How well do first-principles methods describe Rb3VS4 (Pnma)?

Volume. Calculations give 29.75 Å³/atom with r2SCAN+rVV10. Experiment gives 29.94 Å³/atom (153 K, diffraction).